First-principles data

| Crystal | Space group | System | Functional | Remark | Calculated smallest direct gap [eV] | expt. |
|---|---|---|---|---|---|---|
| monoclinic WO₃ | P2₁/c, no. 14 | biaxial ε_∥ = +1.6%, (001) plane | HSE06@PBE | - | 2.835 | unstrained WO3 (P21/c): smallest direct gap 3.5 eV (direct optical gap, photoelectrochemical) |
| Bi2S3 | - | sheet | HSE06 | - | 2.067 | - |
| orthorhombic perovskite BaTiO₃ | - | - | GW (G0W0 from PBE) | - | 3.909 | BaTiO3 (tetragonal, P4mm): smallest direct gap 3.13 eV (single crystal, 298 K, from k^2 extrapolation, optical absorption edge) |
| spinel CdAl₂S₄ | Fd3̄m, no. 227 | - | GLLB-SC | - | 4.041 | CdAl2S4 (tetragonal, I-4): band gap 4.2 eV (approximate) |
| HfTiSi₂O₈ | Pmmm, no. 47 | biaxial ε_∥ = -3%, (010) plane | PBEsol | - | 1.421 | - |
| Ge₂CO₂ | I4̄m2, no. 119 | - | PBE+D3(BJ) | - | 1.425 | - |
| CsRbTeI₆ | F4̄3m, no. 216 | uniaxial strain ∥ [001]: +4.5% | HSE06 | - | 2.203 | - |
| InGaSSe | - | free-standing 2D crystal | HSE03 | - | 2.019 | - |
| TiSiC₂ | P3m1, no. 156 | biaxial ε_∥ = +1%, (0001) plane | r2SCAN | - | 1.265 | - |
| Cu2O | Pn-3m | - | GW (G0W0 from LDA) | - | 1.396 | band gap 2.17 eV (0 K, direct) |
| YSc2GaN4 | I4/mmm | - | LDA | - | 0.447 | - |
| B₄AsPN₂ | P4̄2m, no. 111 | - | vdW-DF-cx | doubtful: the gap is so narrow that the bands may be crossed or inverted | 0.061 | - |
| Ge3N4 | I-43d | - | HSE06 | - | 3.119 | - |
| Y₂Ge₂O₅ | P3̄m1, no. 164 | - | PBEsol0 | - | 2.300 | - |
| pyrite-type SnO₂ | - | - | RPBE | - | 0.615 | SnO2 (rutile, P42/mnm): band gap 3.8 eV (powder, UV-vis-NIR diffuse reflectance) |
| cubic BaF₂ | - | biaxial ε_∥ = -3%, (110) plane | PBE | - | 6.727 | unstrained BaF2 (Fm-3m): smallest direct gap 11.0 eV (far-UV reflectance) |
| InGaN₂ | P3m1, no. 156 | - | PBE0 | - | 2.105 | In0.5Ga0.5N (alloy, wurtzite, P63mc): band gap 1.75 eV (film, 295 K, optical absorption) |
| Li₂BiNbO₆ | R3, no. 146 | uniaxial strain ∥ [0001]: +1.5% | GW (G0W0 from PBE) | - | 2.777 | - |
| In₂AlGaP₃As | Pmm2, no. 25 | under an applied pressure of 1 GPa | HSE06@PBE | - | 1.639 | - |
| AuAlAsI | R3m, no. 160 | biaxial ε_∥ = +0.8%, (0001) plane | RPBE | - | 1.065 | - |
| In₂O₃ | Fdd2, no. 43 | - | HSE03 | - | 1.664 | In2O3 (cubic bixbyite, Ia-3): band gap 2.7 eV (single crystal, photoemission) |
| 4H-ZnS | P63mc | - | HSE06@PBE | - | 3.354 | band gap 3.85 eV (4H) |
| Sr₂InTaO₆ | I4/m, no. 87 | - | HSE06@PBE | - | 6.055 | Sr2InTaO6 (P21/c): band gap 3.84 eV (powder, diffuse reflectance) |
| CdI2-type MgI₂ | P3̄m1, no. 164 | - | GW (G0W0 from PBE) | - | 5.429 | - |
| GaS | P63mc | on the lattice of GaSe | HSE06@PBE | - | 1.617 | unstrained GaS (phase not stated): smallest direct gap 3.05 eV (single crystal, 77 K) |
| SnSc₂Te₄ | R3̄m, no. 166 | - | HSE06 | - | 1.343 | - |
| antifluorite Li₂Te | - | uniaxial strain ∥ [001]: -3% | HSE06@PBE | - | 4.012 | - |
| RbLiMgF₄ | P4/mmm, no. 123 | under an applied pressure of 4 GPa | GW (G0W0 from PBE) | - | 9.626 | - |
| AlB₇N₈ | Pmm2, no. 25 | - | HSE03 | - | 3.942 | - |
| zinc-blende CuBr | - | uniaxial strain ∥ [110]: -0.8% | BLYP | - | 0.766 | unstrained CuBr (cubic, F-43m): band gap 2.94 eV (293 K) |
| Ge₄SSe₂Te | Pm, no. 6 | uniaxial strain ∥ [100]: +2.4% | PBE0@PBE | doubtful: the k-points may have missed a band edge, or a crossing of bands | 1.923 | - |
| YSc₂In₂N₅ | Immm, no. 71 | biaxial ε_∥ = +2%, (100) plane | PBEsol | - | 0.981 | - |